CsNbB₂O₆ (Pmn2₁, No. 31) | revPBE+D3 | computed band gap: 3.43 eV
Cs₂CdSn₃Se₈ (P2₁2₁2₁, No. 19) | r2SCAN0 | computed band gap: 3.19 eV; vs measured: band gap 2.16 eV (orthorhombic)
Cu₃SbSe₃ (Pnma, No. 62) | HSE06, corrected for spin-orbit coupling | computed band gap: 1.46 eV; vs measured: optical gap 0.95 eV (roughly, from a Tauc plot for an indirect gap, at room temperature, by optical absorption, on a powder)
ilmenite FeTiO₃ (R3̄, No. 148) | vdW-DF3-opt2 | computed band gap: 0.00 eV
willemite (Zn₂SiO₄) | MS2 | computed band gap: 3.09 eV; vs measured: band gap 5.4 eV (willemite)
α-GeS | HSE06 | computed band gap: 1.70 eV; vs measured: band gap 1.65 eV
Ti₄O₇ (P1̄, No. 2) | r2SCAN+D4 | computed band gap: 0.00 eV; vs measured: Ti4O7 (phase not stated): optical gap 0.25 eV (low-temperature phase, absorption onset near 5 um, optical absorption onset)
chalcostibite CuSbS₂ | r2SCAN0 | computed band gap: 2.41 eV; vs measured: band gap 1.4 eV (powder, diffuse reflectance)
Ga₂SnGeS₆ (Fdd2, No. 43), on the r2SCAN+rVV10 structure | G0W0@PBE | computed band gap: 2.37 eV
RbAg₂SbS₄ (P3₂21, No. 154) | HSE06+D3 | computed band gap: 1.87 eV
perovskite SmScO₃ | vdW-DF3-opt2 (remark: 4f levels left out) | computed band gap: 4.41 eV; vs measured: SmScO3 (Pnma): optical gap 5.55 eV (from extrapolating the direct absorption edge, at an unstated temperature, by spectroscopic ellipsometry, on a film)
RbAuI₃ (C2/m, No. 12), on the r2SCAN+rVV10 structure | G0W0@HSE06 | computed band gap: 1.23 eV; vs measured: band gap 1.11 eV (distorted double perovskite, monoclinic, powder absorption spectroscopy)
RbBO₂ (R3̄c, No. 167) | r2SCAN+rVV10 | computed band gap: 4.58 eV
NaInO2 (R-3m), on the r2SCAN structure | G0W0@PBE | computed band gap: 3.86 eV; vs measured: optical gap 3.85 eV (from a Tauc plot, at an unstated temperature, by diffuse reflectance, on a powder)
CsIO3 (R3m), on the r2SCAN structure | G0W0@r2SCAN | computed band gap: 5.52 eV; vs measured: band gap 4.2 eV (powder)
Pr₂Te₄O₁₁ (C2/c, No. 15) | PBE+D3 (remark: 4f levels left out) | computed band gap: 3.27 eV
alpha-FeP₄, on the r2SCAN structure | G0W0@r2SCAN | computed band gap: 1.28 eV; vs measured: band gap 0.32 eV (monoclinic, 300 K, thermal gap, twice the resistivity activation energy, resistivity vs temperature)
hexagonal CdSe, on the r2SCAN+rVV10 structure | HISS | computed band gap: 1.97 eV; vs measured: band gap 1.75 eV (wurtzite, 298 K)
VMoO₅ (P4/n, No. 85) | PBE+D3 (remark: D3 may have made this false) | computed band gap: 0.62 eV; vs measured: optical gap 0.9 eV (direct allowed plot, lower of two edges, photoacoustic spectroscopy)
alpha-Bi2O2(SeO3) (Aem2) | r2SCAN+rVV10, corrected for spin-orbit coupling | computed band gap: 2.98 eV
CsVO₃ (Pbcm, No. 57) | r2SCAN+rVV10 | computed band gap: 3.48 eV; vs measured: optical gap 3.4 eV (absorption edge, approximate)
Cs4Ge(P2Se6)2 (Pca21) | B3LYP (remark: it relaxed far from the starting structure) | computed band gap: 2.74 eV; vs measured: Cs4Ge(P2Se6)2 (orthorhombic): band gap 2.0 eV
witherite (BaCO₃) (Pnma, No. 62) | HSE06 | computed band gap: 6.29 eV
BiMn2O5 (Pbam) | r2SCAN+U, corrected for spin-orbit coupling | computed band gap: 1.50 eV; vs measured: band gap 1.2 eV (approximate value)